{"formula": "Sr2IrH5", "sg": "I4mm", "xc": "PBE0", "calculated energy gap [eV]": 1.89}
{"formula": "Co2B", "sg": "I4/mcm", "case": "uniaxially strained by +1% along [110], zero transverse strain", "xc": "PBEsol+DMFT", "maximum PM-phase persistent d-shell moment [Bohr magnetons]": 0.441, "maximum instantaneous local moment of a d shell [Bohr magnetons]": 1.489, "quasiparticle mass enhancement": 1.746}
{"formula": "Pd5Si", "sg": "C2/m", "xc": "WC", "density of states within about 0.2 eV of the Fermi energy [states/eV per atom]": 0.601}
{"formula": "BiInO3", "sg": "Pna2_1", "case": "ε_[010] = +1.6%, uniaxial", "xc": "r²SCAN", "a-axis length [Å]": 5.942, "b [Å]": 5.728, "cell length c [Å]": 8.380, "mass per unit volume [g/cm^3]": 8.658, "average nearest-neighbour interatomic distance [Å]": 2.165, "minimum first-shell distance around O [Å]": 2.140, "measured": "BiInO3 (Pna21): a = 5.955, b = 5.602, c = 8.386 Å (diffraction, on the paper's own axes)"}
{"formula": "Mg2Cd2ZnS5", "sg": "R3m", "xc": "GGA-PBEsol", "remark": "doubtful", "harmonic average of the effective mass of holes over crystal directions [m_e]": 0.763}
{"formula": "Co3Rh2PtNi2", "sg": "Cm", "xc": "HSE", "net magnetic moment μ [Bohr magnetons per atom]": 1.26}
{"formula": "CdGa4P4S", "sg": "R3m", "case": "-0.75% biaxial strain in the (10-10) plane", "xc": "r²SCAN", "strain energy [meV atom⁻¹]": 1.416, "average in-plane normal stress (+ tensile, − compressive) [GPa]": -1.330}
{"formula": "LaAuSbBi", "sg": "Pmm2", "case": "-3% uniaxial strain along [001]", "xc": "MS2", "calculated energy gap [eV]": 0.00}